| formula | symmetry | system | theory | remark | result | expt. |
|---|---|---|---|---|---|---|
| triclinic NaSr2InI2Br4 | P1, no. 1 | pressurized to 0.5 GPa | DFT (PBEsol) | - | lowest optical phonon at the zone centre (negative if imaginary) 29.34 cm⁻¹; mean electronic relative permittivity 3.657; long-wavelength refractive index (mean over directions) 1.912 | - |
| NiCu | Pm-3m | - | DFT-LDA | - | formation energy 0.08 eV/atom | - |
| monoclinic Ru2RhAl | P2/m, no. 10 | - | DFT (PBEsol) | - | Poisson's ratio (Hill average) 0.321; longitudinal speed of sound in a polycrystal 6.322 km/s; transverse speed of sound in a polycrystal 3.248 km/s; elastic Debye temperature 454.9 K | - |
| rhombohedral CdHgSTe | R3m, no. 160 | -3.6% (10-10) biaxial strain, out-of-plane dimension fixed | Stillinger-Weber (force field) | - | energy relative to the unstrained cell 28.74 meV/atom; mean in-plane stress, positive in tension -4.763 GPa | - |
| LiRuAs | P-62m | - | MACE-MPA-0 (machine-learned potential) | - | lowest optical phonon at the zone centre (negative if imaginary) 102.6 cm⁻¹ | - |
| Sr2CAs2ClBr | Cm | -1.5% uniaxial strain along [010] | DFT (PBEsol) | without LO-TO splitting | highest zone-center phonon 1096 cm-1 | - |
| CoNi3 | R-3m | - | DFT (PBEsol) | - | density of states within about 0.2 eV of the Fermi level 1.220 states/eV per atom; mean Fermi velocity 2.973 10⁵ m/s; spin polarisation near the Fermi level -72.89 %; shear modulus (Hill average) 116.8 GPa; Young's modulus (Hill average) 300.4 GPa; elastic constant C11 423.1 GPa | - |
| La2NiPdMn2Ge4 | C222 | - | DFT (r2SCAN) | - | calculated band gap 0.00 eV | - |
| CsRbZn2As2 | P-3m1 | - | DFT (r2SCAN) | - | electron effective mass 0.08 m_e | - |
| tetragonal In4P2AsSb | I-4, no. 82 | - | DFT (r2SCAN) | - | elastic constant C13 45.24 GPa; elastic constant C33 83.68 GPa; elastic constant C44 39.47 GPa; Poisson's ratio (Hill average) 0.282; Vickers hardness (empirical estimate) 4.477 GPa; longitudinal speed of sound in a polycrystal 4.326 km/s | - |
| monoclinic Cu3InGa2Te6 | Cm, no. 8 | - | PET-OMAD-S (machine-learned potential) | - | volume 27.9 Å³/atom | - |
| cubic Sr2InTaO6 | Fm-3m, no. 225 | - | hybrid DFT (HSE06) | - | density 6.916 g/cm³; mean distance to the nearest neighbour 2.166 Å; lattice constant a 8.166 Å; mean distance from the In site to its 6 nearest neighbours 2.116 Å | a = 8.212 Å (diffraction) |
| tetragonal TiZrCrRu | P4mm, no. 99 | - | OFR2 | - | formation energy -0.27 eV/atom | - |
| NaAlS2 | I-42d | on the lattice of AgAlS2 | hybrid DFT (HSE06) | - | calculated band gap 4.95 eV | - |
| orthorhombic HfIrCu | Cmcm, no. 63 | - | hybrid DFT (HSE06) | - | lowest optical phonon at the zone centre (negative if imaginary) 82.83 cm⁻¹ | - |
| AuCu4Sn | F-43m | - | DFT (PBEsol) | - | resistivity at 300 K 12.0 μΩ cm | - |
| KNa2VSe4 | I-42m | - | hybrid DFT (HSE06) | - | hole mass (harmonic mean over directions) 1.033 m_e | - |
| orthorhombic Cs2H2FCl3 | Fmm2, no. 42 | uniaxially strained by -2.4% along [100] | DFT-LDA | - | energy relative to the unstrained cell 0.741 meV/atom; uniaxial stress, positive in tension -0.387 GPa | - |
| monoclinic TaNbAs4 | Cm, no. 8 | - | DFT (r2SCAN) | - | formation energy -0.58 eV/atom | - |
| orthorhombic LaZnGe | Imma, no. 74 | - | DFT (PBEsol) | - | lowest optical phonon at the zone centre (negative if imaginary) 59.44 cm⁻¹; electron-phonon coupling constant λ 0.468; electrons' mean free path at 300 K 3.976 nm | - |
| monoclinic TiPtS2Se2 | C2/m, no. 12 | - | HISS+SOC | - | calculated smallest direct gap 1.030 eV | - |
| rhombohedral Hg2Zn3SSe4 | R3m, no. 160 | +3.6% isotropic strain within the (11-20) plane | Stillinger-Weber (force field) | - | volume 25.1 Å³/atom | - |
| monoclinic RbK4F5 | C2/m, no. 12 | - | r²SCAN+rVV10 | - | calculated band gap 6.80 eV | - |
| rhombohedral RbTlBa2Br6 | R3, no. 146 | - | DFT (PBEsol) | - | shear modulus (Hill average) 3.88 GPa; Young's modulus (Hill average) 10.74 GPa; elastic constant C11 24.65 GPa; elastic constant C12 17.18 GPa; elastic constant C13 12.94 GPa | - |
| V2Mn3Al | Cmmm | - | DFT (r2SCAN) | doubtful | density of states within about 0.2 eV of the Fermi level 0.336 states/eV per atom; spin polarisation near the Fermi level 58.20 %; largest spin moment on one atom 3.141 μB | - |
| Pd2AgZn | P4/mmm | - | hybrid DFT (HSE06) | - | formation energy -0.49 eV/atom | - |
| hexagonal YNiAl | P-62m, no. 189 | - | rev-vdW-DF2 | - | formation energy -0.64 eV/atom | - |
| Ag4CuAl5 | P-6m2 | - | MACE-MPA-0 (machine-learned potential) | - | shear modulus (Hill average) 27.91 GPa; Young's modulus (Hill average) 75.00 GPa; elastic constant C11 108.2 GPa; elastic constant C12 56.94 GPa; elastic constant C13 62.14 GPa; elastic constant C33 152.5 GPa | - |
| rhombohedral YNiMnZn | R3m, no. 160 | - | DFT (PBEsol) | - | longitudinal speed of sound in a polycrystal 4.563 km/s; transverse speed of sound in a polycrystal 2.389 km/s; elastic Debye temperature 308.4 K | - |
| tetragonal Mg2ZnSe2Te | I-4m2, no. 119 | fixed Cd2ZnSe2Te cell | DFT (r2SCAN) | without LO-TO splitting | highest zone-center phonon 307 cm-1 | - |
| tetragonal Tl2CdF4 | I4/mmm, no. 139 | fixed Tl2ZnF4 cell | DFT (PBEsol) | - | lowest optical phonon at the zone centre (negative if imaginary) -92.27 cm⁻¹; mean electronic relative permittivity 3.808; long-wavelength refractive index (mean over directions) 1.951; birefringence (extraordinary less ordinary index) 0.014 | - |
| cubic RaTiO3 | Pm-3m, no. 221 | fixed RaHfO3 cell | DFT (r2SCAN) | - | mean distance to the nearest neighbour 2.284 Å; mean distance from the Ti site to its 6 nearest neighbours 2.109 Å | - |